Simulation summary

rhombohedral HgTe2Zn (space group R3m, no. 160) was studied in r2SCANh, where its calculated widest gap near the Fermi level equals 1.028 eV and its calculated gap between filled and empty levels equals 1.028 eV.

Within SCAN, Ge2SSe (space group Pmn21) is found to have a calculated widest gap near the Fermi level of 0.896 eV and a calculated gap between filled and empty levels of 0.896 eV. When Ge2SSe (alloy, Pnma) is measured, the band gap is 1.28 eV (optical absorption).

A neutral Cs vacancy defect (site 2 of 3) in trigonal AsCs3I9Sb (space group P3m1, no. 156) (28-atom cell) was studied in DFT-r2SCAN, where its calculated widest gap near the Fermi level equals 1.619 eV and its calculated gap between filled and empty levels equals 0.000 eV.

Within DFT-HSE06, a neutral S interstitial in K2Sb2HfS6 (space group P-3) (33-atom cell) is found to have a calculated widest gap near the Fermi level of 2.344 eV and a calculated gap between filled and empty levels of 2.344 eV.

monoclinic AlB2GaN4 (space group Cm, no. 8) was studied in PBE+D3(BJ), where its calculated widest gap near the Fermi level equals 4.076 eV and its calculated gap between filled and empty levels equals 4.076 eV.

An Al-on-Mo substitution in orthorhombic MoS4W (space group Pmmn, no. 59) (25% Al) was studied in r2SCAN+D3(BJ), where its calculated widest gap near the Fermi level equals 0.509 eV and its calculated gap between filled and empty levels equals 0.000 eV. Experimentally, undoped MoS4W (alloy, P63/mmc) has a band gap of 1.4 eV (photoluminescence at ambient conditions).

Within r2SCAN0, Ge3Si (space group P3m1) is found to have a calculated widest gap near the Fermi level of 1.547 eV and a calculated gap between filled and empty levels of 1.547 eV.

Within DFT (LDA), trigonal MoSe2Te2W (space group P3m1, no. 156) is found to have a calculated widest gap near the Fermi level of 0.688 eV and a calculated gap between filled and empty levels of 0.688 eV.

Within HSE06@PBE, monoclinic AsGa2InP2 (space group Cm, no. 8) is found to have a calculated widest gap near the Fermi level of 1.488 eV and a calculated gap between filled and empty levels of 1.488 eV.

Al2PSb (space group P-4m2) was studied in mBJ, where its calculated widest gap near the Fermi level equals 1.292 eV and its calculated gap between filled and empty levels equals 1.292 eV.

A N-on-O substitution in rutile-type O2Zr (1 in 16) was studied in r2SCAN+D3(BJ), where its calculated widest gap near the Fermi level equals 2.246 eV and its calculated gap between filled and empty levels equals 1.436 eV. In experiments on undoped O2Zr (P21/c), the band gap is 5.5 eV.

A S-on-P substitution (site 2 of 2) in rhombohedral As3Ga5P2 (space group R3m, no. 160) (1 in 8) was studied in DFT (LDA), where its calculated widest gap near the Fermi level equals 0.310 eV and its calculated gap between filled and empty levels equals 0.000 eV. Experiment gives undoped GaAs0.6P0.4 (alloy, F-43m) a band gap of 1.91 eV (300 K).

An Al-on-Ga substitution in trigonal GaN3Sc2 (space group P-3m1, no. 164) (1 in 4) was studied in DFT-PBEsol, where its calculated widest gap near the Fermi level equals 0.588 eV and its calculated gap between filled and empty levels equals 0.588 eV.

Neutral antisite Ge on the Si sublattice (site 4 of 5) in trigonal C6GeSi5 (space group P3m1, no. 156) (48-atom cell) was studied in GFN1-xTB (tight binding), where its calculated widest gap near the Fermi level equals 2.299 eV and its calculated gap between filled and empty levels equals 2.299 eV.

A Cu-on-Mg substitution in trigonal CdMgSSe (space group P3m1, no. 156) (1 in 9) was studied in B3LYP, where its calculated widest gap near the Fermi level equals 1.566 eV, its calculated gap between filled and empty levels equals 1.258 eV, its net spin moment of the cell equals 1 μB and its largest spin moment on one atom equals 0.401 μB.

MgCdF4 (space group P4/mmm) was studied in DFT-HSE06, where its calculated widest gap near the Fermi level equals 6.120 eV and its calculated gap between filled and empty levels equals 6.120 eV.

Within HSE06@PBE, neutral antisite Si on the Ge sublattice (site 3 of 3) in rhombohedral Ge3Si7 (space group R3m, no. 160) (30-atom cell) is found to have a calculated widest gap near the Fermi level of 1.131 eV and a calculated gap between filled and empty levels of 1.131 eV. In experiments on Si0.70Ge0.30 (alloy, amorphous), the optical gap is 1.5 eV (film, hydrogenated (a-Si1-xGex:H)).

tetragonal AgLaO7Ta2 (space group I-4m2, no. 119) was studied in DFT-HSE06, where its calculated widest gap near the Fermi level equals 2.720 eV and its calculated gap between filled and empty levels equals 2.720 eV.

Within AM05, neutral Li at an interstitial site in tetragonal Al3As2P (space group I-4m2, no. 119) (30-atom cell) is found to have a calculated widest gap near the Fermi level of 1.344 eV and a calculated gap between filled and empty levels of 0.000 eV.

A Sb-on-Se substitution (next to 2 Mo and 1 W) in a sheet of MoS4Se2W2 (1 in 6) was studied in DFT (LDA), where its calculated widest gap near the Fermi level equals 1.514 eV and its calculated gap between filled and empty levels equals 0.000 eV.

A Te-on-Se substitution in trigonal Mg3S2Se (space group P-3m1, no. 164) (1 in 4) was studied in DFT-HSE06, where its calculated widest gap near the Fermi level equals 2.314 eV and its calculated gap between filled and empty levels equals 2.314 eV.

Within HSE06@PBE, a Pb-on-Au substitution (site 1 of 2) in orthorhombic AgAu3Cs4O4 (space group Fmm2, no. 42) (1 in 9) is found to have a calculated widest gap near the Fermi level of 1.692 eV, a calculated gap between filled and empty levels of 0.981 eV, a net spin moment of the cell of 1 μB and a largest spin moment on one atom of 0.142 μB.

Within r2SCAN0+D4, the neutral N self-interstitial in monoclinic BIn5N6 (space group Cm, no. 8) (36-atom cell) is found to have a calculated widest gap near the Fermi level of 1.095 eV, a calculated gap between filled and empty levels of 1.095 eV, a net spin moment of the cell of 1 μB and a largest spin moment on one atom of 0.346 μB.

Within HSE06@PBE, Sn3GeSi2N8 (space group Pm) is found to have a calculated widest gap near the Fermi level of 2.451 eV and a calculated gap between filled and empty levels of 2.451 eV.